Calculated properties

Compound, Space group, Case, Theory, Volume [Å³ per atom], expt.
ordered Zr0.5Ti0.5TaN2, "Pmm2, #25", +2% isotropic strain within the (001) plane, r2SCAN, 11.0, -
Al2NiRh, "Fm-3m, #225", -, LDA, 12.3, -
SnMgO2, "I4mm, #107", -, LDA, 16.3, -
ZnSc2LaN, "P4/mmm, #123", -, r2SCAN, 20.1, -
NaCaSb, F-43m, -, MS2, 33.4, -
Ni6SiC2F6, P-31m, -, r2SCAN+rVV10, 10.3, -
Pb5CdSn2S8, Cm, -, r2SCAN, 25.6, -
NaLiZnS2, I-4m2, -, PET-MAD-S 1.6 (machine-learned potential), 18.8, -
PbCoGdSi2, "Fmm2, #42", -, PBEsol, 18.4, -
Pd3C, P6322, -, PET-OMat-S (machine-learned potential), 13.3, -
ordered AgBS1.5Se0.5, "C2, #5", ordered C2 structure with 54% unlike-atom pairs, HSE06, 16.7, -
fct iron platinum, -, -, MACE-MPA-0 (machine-learned potential), 14.1, volume = 13.70 Å³/atom (diffraction)